Calculated properties

| formula | symmetry | system | experimental value | method | remark | result |
|---|---|---|---|---|---|---|
| SnGe3 | P-4m2 | - | - | GFN1-xTB (tight binding) | without LO-TO splitting | highest zone-center phonon frequency 232 cm-1 |
| ordered FeTe₀.₅Se₀.₅S | Pm, #6 | - | - | DFT-PBEsol | - | formation energy -0.4 eV/atom |
| Na₃VSSe₃ | R3m, #160 | - | - | HSE12s | - | elastic constant C33 12.31 GPa; elastic constant C44 6.61 GPa; Poisson's ratio (Hill average) 0.324; longitudinal speed of sound in a polycrystal 2.658 km/s; transverse speed of sound in a polycrystal 1.357 km/s; elastic Debye temperature 129.0 K |
| Pb₂Zn₃S₂Se₃ | Imm2, #44 | - | - | DFT-HSE06 | - | theoretical smallest direct gap 1.611 eV |
| TaMo₂C₂ | R3̄m, #166 | - | - | SCAN+rVV10 | doubtful: it includes the strain energy of another functional's geometry | formation energy -0.3 eV/atom |
| La2Pt5Si2 | P4/mmm | on the lattice of Y2Pt5Si2 | - | DFT-PBEsol | - | theoretical band gap 0.0 eV |
| MgHg₂Te₃ | P3̄m1, #164 | - | - | r²SCAN+rVV10 | - | formation energy -0.3 eV/atom |
| chromium nitride | I4/mmm, #139 | +2% biaxial strain in the (110) plane | unstrained CrN (orthorhombic antiferromagnetic, Pnma): ordered moment 2.36 μB (for Cr, neutron diffraction) | DFT-r2SCAN | - | density of states within about 0.4 eV of the Fermi level 0.132 states/eV per atom; largest spin moment on one atom 2.698 μB; energy relative to the unstrained cell 14.78 meV/atom; mean in-plane stress, positive in tension 12.56 GPa |